| compound | space group | system | theory | remark | result | measured |
|---|---|---|---|---|---|---|
| YScIn2N4 | P2/m | - | DFT (LDA) | - | mean distance from In to its 6 nearest neighbours 2.329 Å | - |
| monoclinic Bi4I3Br | Cm | tellurium atom occupying a bismuth lattice site (site 3 of 4), substituted fraction x = 1/12 | SevenNet-0 (machine-learned potential) | doubtful: it includes the strain energy of another functional's geometry | substitution energy 0.8 eV | - |
| tetragonal Hf2TiC3 | I4/mmm | (001)-oriented surface, d_slab = 13.5 Å | rev-vdW-DF2 | doubtful | work function 4.3 eV | - |
| rhombohedral Cd5S4Se | R3m | (11-20)-oriented surface, d_slab = 8.3 Å | PET-OMat-S (machine-learned potential) | - | surface energy 0.3 J/m2 | - |
| SnSi2CGe2 | P3m1 | - | PET-OMat-S (machine-learned potential) | - | shear modulus (Hill average) 53.12 GPa; Young's modulus (Hill average) 130.7 GPa; elastic constant C11 158.0 GPa; elastic constant C12 43.12 GPa; elastic constant C13 36.19 GPa; elastic constant C33 178.4 GPa | - |
| hexagonal CoCu | P-6m2 | (11-20)-oriented surface, d_slab = 4.9 Å | DFT-PBEsol | - | work function 4.5 eV | - |
| diamond-cubic Ge | - | - | DFT (LDA) | - | density of states within about 0.4 eV of the Fermi level 0.027 states/eV per atom | - |
| Bi2Sb2S3Te3 | - | lead atom occupying an antimony lattice site (site 1 of 2) in a sheet, substituted fraction x = 1/4 | DFT-r2SCAN | doubtful | work function 5.7 eV | - |
| NbAlN2 | P-3m1 | (11-20) surface, 4.3 Å film | DFT (LDA) | - | density of states within about 0.2 eV of the Fermi level 0.435 states/eV per atom | - |
| orthorhombic TiIrO4 | Cmmm | (100)-oriented surface, d_slab = 9.6 Å | DFT-PBEsol | - | work function 5.9 eV | - |
| orthorhombic WMo2ReS8 | Pmm2 | bismuth atom occupying a molybdenum lattice site (site 1 of 2), substituted fraction x = 1/4 | DFT (LDA) | - | density of states within about 0.4 eV of the Fermi level 0.138 states/eV per atom | - |
| cubic AgSe | F-43m | (110)-oriented surface, d_slab = 10.3 Å | DFT-PBEsol | - | mean distance to the nearest neighbour 2.508 Å; distance between the film's outermost nuclei 8.674 Å; shortest distance between two atoms 2.497 Å | - |
| rhombohedral BiSb7 | R3m | neutral antimony vacancy (site 1 of 3), Sb-rich limit, 32-atom supercell | PBE+D3(BJ) | doubtful: it includes the strain energy of another functional's geometry | formation energy 1.9 eV | - |
| trigonal CdZnSSe | P3m1 | - | PET-OMAD-S (machine-learned potential) | - | volume 24 Å³/atom | - |
| monoclinic ZrSiGeO6 | P2 | - | MACE-MPA-0 (machine-learned potential) | doubtful: the cell and its end members may not have kept one structure | energy of mixing from ZrSi2O6 and ZrGe2O6 in the C222 structure 9.909 meV/atom | - |
| chalcopyrite CuGaS2 | I-42d | (110)-oriented surface, d_slab = 7.5 Å | HSEsol | - | electron affinity 3.6 eV | - |
| Sn2BiSb3Te8 | Cm | - | rev-vdW-DF2 | - | volume 33 Å³/atom | - |
| rhombohedral MnNiTe2 | R-3m | - | SevenNet-l3i5 (machine-learned potential) | - | lowest optical phonon at the zone centre (negative if imaginary) 86.24 cm⁻¹ | - |
| cubic Ag2O | Pn-3m | (111)-oriented surface, d_slab = 8.3 Å | PBE+D3(BJ) | - | electron affinity 4.5 eV | - |
| half-Heusler ScNiSb | - | - | B3LYP | - | computed widest gap near the Fermi level 0.911 eV; computed gap between filled and empty levels 0.911 eV | band gap 0.38 eV (Arrhenius fit of resistivity) |
| CuAu-type NiPt | - | (110)-oriented surface, d_slab = 7.7 Å | DFT-PBE | - | surface energy 2.0 J/m2 | - |
| monoclinic InGa2AlO6 | Cm | - | MACE-MPA-0 (machine-learned potential) | - | volume 12 Å³/atom | - |
| monoclinic Cd2ZnS2Se | Cm | - | DFT (LDA) | - | lattice constant a 13.32 Å; lattice constant b 3.980 Å; lattice constant c 5.700 Å; density 5.256 g/cm³; mean distance to the nearest neighbour 2.380 Å; β of the conventional cell 115.1 ° | - |
| marcasite-type FeSe2 | - | iodine atom occupying a selenium lattice site, substituted fraction x = 1/16 | SevenNet-l3i5+D3(BJ) (machine-learned potential) | - | substitution energy 0.8 eV | - |